According to DFT-PBE, a neutral Li interstitial (Li(i)) in rhombohedral Li2NbO6Ta (space group R3) (40-atom supercell, referenced to the pure elements) (remark: doubtful: it includes the strain energy of another functional's geometry) has a formation energy of -0.27 eV. At the DFT-HSE06 level, Al3As2Sb (space group Imm2) shows a calculated band gap of 1.76 eV. According to LDA+U, Ba2CoO4 (space group Pnma) (remark: not the ground state) has a calculated widest gap near the Fermi level of 0.917 eV and a calculated gap between filled and empty levels of 0.917 eV. According to DFT-PBE, orthorhombic tridymite (SiO2) (space group C2221) has a volume of 15.7 Å³ per atom. As measured, SiO2 (C2221) has a volume of 15.08 Å³/atom (diffraction). According to DFT-PBEsol, a (10-10)-oriented MgZn2-type Os2Zr surface (4.5-Å-thick slab) has a work function of 4.01 eV. According to DFT-PBEsol, tetragonal Ag3In8Ni (space group P422) (remark: doubtful: it includes the strain energy of another functional's geometry) has a formation energy of -0.05 eV per atom. At the WC level, a (100)-oriented orthorhombic Si2VZr surface (space group Pmn2_1) (7.3-Å-thick slab) shows a density of states within about 0.2 eV of the Fermi level of 0.846 states/eV per atom. At the DFT-PBE level, the (001) surface of Co (space group Fm-3m) (8.8 Å film) shows a net magnetic moment of 1.72 μB per atom. At the DFT (LDA) level, a (010)-oriented double perovskite La2MgO6Ti surface (8.5-Å-thick slab) shows a calculated smallest direct gap of 3.005 eV. According to DFT-PBEsol, the (100) surface of WMo (space group Cmmm) (7.9 Å film) has a calculated band gap of 0.00 eV. According to DFT-PBE, monoclinic Al2As10Ga7In (space group Pm) has a formation energy of -0.35 eV per atom. According to DFT-PBEsol, a (11-20)-oriented trigonal CuPtSn2 surface (space group P-3m1) (8.2-Å-thick slab) has a work function of 4.64 eV. According to HSE06@PBE, cinnabar-type cadmium telluride has a calculated smallest direct gap of 0.906 eV. As measured, CdTe (cubic, F-43m) has a band gap of 1.44 eV (direct). According to Stillinger-Weber (force field), orthorhombic Hg8SSeTe6 (space group Amm2) has a volume of 31.8 Å³ per atom. According to DFT-PBEsol, Ge substituting for Si (site 3 of 3) in PbSiC2 (space group P3m1) (1 in 12) has a lattice constant a of 3.395 Å, a lattice constant c of 16.91 Å, a mean distance from the doped site to its 4 nearest neighbours of 2.069 Å and a change in volume per atom of 0.548 %. According to DFT (LDA), monoclinic CsK3O6Pb2 (space group Pm) has a calculated band gap of 1.28 eV. According to DFT-PBEsol, a neutral Hf vacancy defect (VHf) in monoclinic C4HfNbTa2 (space group C2/m) (32-atom supercell, referenced to the pure elements) has a formation energy of 5.74 eV. At the r²SCAN+D4 level, the (101) surface of bct C (space group I4/mmm) (10.8 Å film, hydrogen-capped) (remark: doubtful: it includes the strain energy of another functional's geometry) shows a surface energy relative to the bulk and H2 molecules of -0.477 J/m². According to HSE06@PBE, a (110)-oriented cubic strontium chloride surface (12.2-Å-thick slab) has a calculated band gap of 5.80 eV. In the lab, bulk SrCl2 (Fm-3m) shows a band gap of 7.5 eV (Cl K and L2). At the DFT-PBEsol level, the (001) facet of tetragonal Ba2TiO4 (barium orthotitanate) (space group I4/mmm) (6.7-Å-thick slab) (remark: doubtful: it includes the strain energy of another functional's geometry) shows a surface energy of 0.43 J/m². According to DFT-r2SCAN, the (11-20) surface of Zn2SeS (space group P3m1) (7.8 Å film) has a mean distance to the nearest neighbour of 2.320 Å, a distance between the film's outermost nuclei of 6.391 Å and a shortest distance between two atoms of 2.239 Å. At the r²SCAN+rVV10 level, a (0001)-oriented C40 niobium disilicide surface (10.9-Å-thick slab) shows a work function of 4.13 eV. In experiments on NbSi2 (P6222), the work function is 4.2 eV. At the DFT-r2SCAN level, Se replacing As (SeAs) in rhombohedral As2Cu4Sr (space group R-3m) (substitution level 1/8) shows a substitution energy of -0.06 eV. According to PET-OMAD-S (machine-learned potential), monoclinic AlN5Sc2Y2 (space group Cm) has a volume of 12.1 Å³ per atom. At the DFT-PBE level, a sheet of Si3C5 shows a mean distance to the nearest neighbour of 1.607 Å, a height between the outermost atoms of 0.000 Å, a lattice constant a of 5.902 Å, a mean distance from C to its 3 nearest neighbours of 1.667 Å and a mean distance from Si to its 3 nearest neighbours of 1.777 Å. At the DFT-r2SCAN level, W4SSe7 (space group Pm) shows a calculated widest gap near the Fermi level of 0.968 eV and a calculated gap between filled and empty levels of 0.968 eV. At the DFT-PBEsol level, the (100) surface of CoNiCu (space group Imm2) (4.9 Å film) shows a work function of 4.53 eV. According to DFT-PBE, Si replacing As (SiAs) in orthorhombic AsNb2P (space group Imm2) (substitution level 1/9) has a density of states within about 0.4 eV of the Fermi level of 0.329 states/eV per atom. At the mBJ level, N substituting for O (site 2 of 4) in HfZrO4 (space group Pc) (12.5% N) shows a net spin moment of the cell of 1 μB and a largest spin moment on one atom of 0.555 μB. According to SevenNet-0 (machine-learned potential), tetragonal perovskite strontium stannate has a formation energy of -2.25 eV per atom. At the DFT-PBEsol level, the (11-20) surface of GeSnSSe (space group R3m) (8.0 Å film) shows an electron affinity of 3.97 eV. At the PET-OMAD-S (machine-learned potential) level, monoclinic Ge2MoSi2Ti (space group C2) shows a lowest optical phonon at the zone centre (negative if imaginary) of 138.0 cm⁻¹.